Simulation summary

Crystal, Space group, Case, Functional, Remark, V/N [Å^3/atom], lab value
TiIrCu, "I4mm, tetragonal", -, r2SCAN-L, -, 14.1, -
Sc₄Y₃N₇, "R3m, rhombohedral", -, DFT (r2SCAN), -, 12.8, -
Lu₃Zr, "Pm3̄m, cubic", -, DFT (LDA), -, 24.4, -
NbNi3Si4, R3, -, DFT (PBEsol), -, 12.5, -
LiAgP₂, "C2/m, monoclinic", -, DFT (r2SCAN), -, 19.0, -
InSbS₃, "Cmc2₁, orthorhombic", -, HSE06+D3(BJ), -, 22.5, -
YRh₂GeAs, "I4mm, tetragonal", -, hybrid DFT (HSE06), -, 17.1, -
MgHg₅SSe₅, "Cm, monoclinic", -, hybrid DFT (HSE06), -, 27.0, -
cobalt monoboride (CoB), "Pnma, orthorhombic", +1.5% isotropic strain within the (010) plane, BLYP, -, 8.2, unstrained CoB (Pnma): volume 7.86 Å³/atom (diffraction)
TaTi₂W₂Mo, "Amm2, orthorhombic", -, r2SCAN+SOC, -, 16.3, -
Heusler TiCu₂Al, -, -1% isotropic strain within the (110) plane, PET-OMAD-S (machine-learned potential), -, 13.0, unstrained TiCu2Al (Fm-3m): volume 13.66 Å³/atom (diffraction)
Ta₆C₅, "C2/m, monoclinic", -2% isotropic strain within the (001) plane, hybrid DFT (HSE06), -, 11.6, -
KRbLaYTe₃S, "Pm, monoclinic", -, DFT (r2SCAN), -, 36.3, -
PbMg₄SeTe₄, "I4/mmm, tetragonal", -, DFT (r2SCAN), -, 27.0, -
ordered Ba₂Sn₀.₅Si₀.₅S₄, "Pm, monoclinic", -, MS1, -, 29.4, -
BSi2As, I-42d, +0.5% biaxial strain in the (100) plane, DFT (PBEsol), -, 16.2, -
La₆CuAuGa₄, "I4/mmm, tetragonal", -, HISS, -, 26.9, -
Ni3Cu2Ge, Cmmm, -, HSEsol, -, 11.0, -
AuSi, "Pnma, orthorhombic", -, hybrid DFT (HSE06), -, 18.7, -
InGa4P2As3, R3m, +2.4% biaxial strain in the (0001) plane, r2SCAN+rVV10+SOC, -, 23.4, -
SrHfSe3, P-1, -, DFT (r2SCAN), -, 28.4, -
Y₃RhAl₃Ge₂, "P6̄2m, hexagonal", -, DFT (r2SCAN), -, 19.7, -
Zr₃Mo₃C₄, "C2, monoclinic", -, AM05, -, 13.0, -
Ba₂SrSeO₆, "Fm3̄m, cubic", -, DFT (r2SCAN), -, 14.7, -
TaRuVN₃, "P3, trigonal", -, DFT (r2SCAN), -, 10.4, -
Cd5SeTe4, R-3m, -, DFT (PBEsol), -, 26.0, -
MgGa₂SiP₄, "I4̄2m, tetragonal", -, r2SCAN+D3(BJ)-ATM, -, 20.4, -
AlB2P3, P3m1, at 8 GPa, SOGGA, -, 13.2, -
NbGeSe, "P4/nmm, tetragonal", -, HSE06+D3(BJ), "doubtful: the cells may differ in a second way, such as a distortion that only some of them made, so their differences needn't come from the stated change", 16.7, -
Zr₂PtH₂, "I4/mmm, tetragonal", -, SevenNet-0 (machine-learned potential), -, 13.3, -
SnGeSi₄, "Imm2, orthorhombic", -, DFT (PBEsol), -, 22.6, -
Zr₃GeO₈, "Pmmm, orthorhombic", -, vdW-DF-cx, -, 12.1, Zr3GeO8 (I-42m): volume 10.91 Å³/atom (diffraction)